Crystal & Space group & Method & Remark & Result & expt. \\
\hline
Sr3In2P4 & C2/c, #15 & HSE06 & - & calculated least direct gap 1.82 eV; calculated band gap with spin-orbit coupling 1.81 eV & - \\
CsBiCdI6 & P312, #149 & r²SCAN+rVV10 & - & calculated least direct gap 3.14 eV; calculated band gap with spin-orbit coupling 2.07 eV & - \\
RbNp(AsO4)2 & R-3 & HSE06 & - & calculated least direct gap 3.27 eV & - \\
TmMoO4F & P21/c & HSE06 & 4f levels left out & calculated least direct gap 5.36 eV & - \\
double perovskite strontium nickel tungstate & I4/m, #87 & HSE06 & - & calculated least direct gap 4.38 eV; calculated band gap with spin-orbit coupling 4.30 eV & band gap 3.3 eV (powder, UV-vis diffuse reflectance) \\
Ca3Co2Si4O14 & C2/c, #15 & r²SCAN+U & - & calculated least direct gap 1.59 eV & - \\
RbTlF2 & Pmc2_1, #26 & HSE06 & - & calculated least direct gap 3.96 eV; calculated band gap with spin-orbit coupling 3.78 eV; calculated least direct gap with spin-orbit coupling 3.78 eV & - \\
BaCoNpO5 & C2/c & HSE06 & - & calculated least direct gap 3.11 eV & - \\
AgRh(SO4)2 & C2/m, #12 & HSE06 & - & calculated least direct gap 3.14 eV; calculated band gap with spin-orbit coupling 3.06 eV & - \\
NaCu3O2 & Ibam, #72 & HSE06 & - & calculated least direct gap 2.31 eV; calculated band gap with spin-orbit coupling 2.28 eV & - \\
Tl2Ac2PaS6 & C2/m, #12 & HSE06 & - & calculated least direct gap 2.30 eV & - \\
CsRb2YCl6 & P21/c & HSE06 & - & calculated least direct gap 6.72 eV; calculated band gap with spin-orbit coupling 6.58 eV & - \\